Computed values

| Crystal | Space group | Case | measured | Functional | Remark | Result |
|---|---|---|---|---|---|---|
| fcc ruthenium (111) | - | 6.5 Å film | - | PBEsol | - | mean distance to the closest neighbouring atom 2.603 Å; slab thickness between the outermost nuclei 4.199 Å; shortest interatomic contact 2.603 Å |
| W₂Mo₂S₇Se | P3m1, No. 156 | P on the S site (site 4 of 7), 14.3% P | - | rSCAN | - | calculated HOMO-LUMO energy gap ΔEHL 0.000 eV |
| BaPbTi₂O₆ | I4mm, No. 107 | - | - | PBEsol | - | length of lattice vector a 5.549 Å; c 8.229 Å |
| TaC (tantalum carbide) | F4̄3m, No. 216 | - | TaC (Fm-3m): volume = 11.04 Å³/atom (diffraction) | r2SCAN | - | volume 14.0 Å³/atom |
| corundum-type indium sulfide (0001) | - | 11.9 Å film | bulk In2S3 (beta, tetragonal, I41/amd): band gap = 2.0 eV (single crystal, optical absorption) | r2SCAN | - | calculated band-gap energy 1.25 eV |
| InGaO₃ | R32, No. 155 | Ge on the Ga site, 25% Ge | undoped InGaO3 (β-Ga2O3 type, C2/m): band gap = 3.3 eV (approximate) | PBE | - | calculated max. energy gap near EF 0.929 eV; calculated HOMO-LUMO energy gap ΔEHL 0.000 eV |
| BiSb₃Se₂Te₄ | P1, No. 1 | neutral Te vacancy defect (site 1 of 4), 30-atom cell, from the pure elements | - | r2SCAN+rVV10 | doubtful: it includes the strain energy of another functional's geometry | energy of formation 1.43 eV |
| InGaSeTe | Cm | sheet, 2 layers | - | rev-vdW-DF2 | - | mean distance to the closest neighbouring atom 2.613 Å; z_max − z_min of the atomic positions 8.589 Å; average interlayer spacing 5.185 Å |
| GeSi₅N₈ | Pm, No. 6 | C on the N site (site 7 of 8), 12.5% C | - | HSE06@PBE | - | calculated max. energy gap near EF 2.497 eV; calculated HOMO-LUMO energy gap ΔEHL 1.493 eV; total magnetic moment per cell 1 μ_B; largest local magnetic moment (spin contribution) 0.223 μ_B |
| BeSnAs₂ (112̄0) | R3m, No. 160 | 8.0 Å film | - | HSE06 | - | calculated direct gap Eg,dir 1.055 eV |
| CuPt-ordered Ga₂PAs | - | - | - | WC | doubtful: it includes the strain energy of another functional's geometry | enthalpy of formation -0.34 eV per atom |
| C14 ScFe₂ | P6₃/mmc, No. 194 | - | - | r2SCAN | - | density of electronic states g(E) within roughly 0.4 eV on either side of the Fermi level 0.616 states/eV per atom; spin polarization ratio near the Fermi energy -24.27 %; largest local magnetic moment (spin contribution) 2.205 μ_B |
| HgMgS2 | P3m1 | - | - | GLLB-SC | - | calculated max. energy gap near EF 1.778 eV; calculated HOMO-LUMO energy gap ΔEHL 1.778 eV |
| Pt₂Al₃ | P3̄m1, No. 164 | - | formation enthalpy = -475 kJ/mol (quoted from the de Boer and Pretorius compilations) | PBEsol | - | enthalpy of formation -0.99 eV per atom |
| GaAl3N4 | P3m1 | In substituting for Ga, 1 in 4 | Al0.75Ga0.25N (alloy, wurtzite, P63mc): band gap = 5.25 eV (film, 300 K, deep-UV photoluminescence) | HSE03 | - | calculated max. energy gap near EF 3.867 eV; calculated HOMO-LUMO energy gap ΔEHL 3.867 eV |
| HfZrO₄ (HZO) | I4₁/a, No. 88 | neutral O vacancy defect, 24-atom cell, from the pure elements | - | WC | doubtful: it includes the strain energy of another functional's geometry | energy of formation 6.06 eV |
| Ge₃Si (112̄0) | P3m1, No. 156 | 12.0 Å film, hydrogen-capped | - | optB86b-vdW | doubtful: it includes the strain energy of another functional's geometry | γ (relative to bulk and molecular H₂) 0.482 J/m² |
| alpha-quartz silica | P3₂21, No. 154 | - | volume = 12.55 Å³/atom (diffraction) | PBEsol | - | volume 12.8 Å³/atom |
| HfO₂ (hafnium oxide) | - | (001)-oriented slab, about 10 Å thick, with S for the outermost O | - | PBEsol | - | electron affinity 4.25 eV |
| AuZnGa | P-62m | (10-10) surface, 12.5 Å film | - | PBEsol | - | density of electronic states g(E) within roughly 0.2 eV on either side of the Fermi level 0.366 states/eV per atom |
| Hf3VN4 | R-3m | Zr substituting for Hf (site 1 of 2), 16.7% Zr | - | PBEsol | - | density of electronic states g(E) within roughly 0.4 eV on either side of the Fermi level 0.454 states/eV per atom |
| Pb₂SSe | Pm, No. 6 | As on the Se site, 12.5% As | - | PBE | - | length of lattice vector a 4.330 Å; b 4.311 Å; c 6.113 Å; average distance from the impurity site to the 6 nearest atoms 3.007 Å; change in cell volume per atom -0.970 % |
| Mo₄SSe₃Te₄ | P3m1, No. 156 | I on the Te site (site 3 of 4), 1 in 12 | - | PBE+D3(BJ) | - | length of lattice vector a 3.366 Å; c 26.29 Å; average distance from the impurity site to the 3 nearest atoms 2.753 Å; change in cell volume per atom -0.144 % |
| In₅AlP₆ | Pmm2, No. 25 | - | - | PET-OMat-S (machine-learned potential) | - | polycrystalline shear modulus in the Voigt-Reuss-Hill approximation 33.46 GPa; Young's modulus (Voigt–Reuss–Hill average) 85.09 GPa; Poisson's ratio νH in the Hill approximation 0.272; empirical-model Hv 5.053 GPa; speed of sound (longitudinal, polycrystalline) 4.986 km s⁻¹; transverse sound velocity vt of the polycrystalline aggregate 2.792 km s⁻¹ |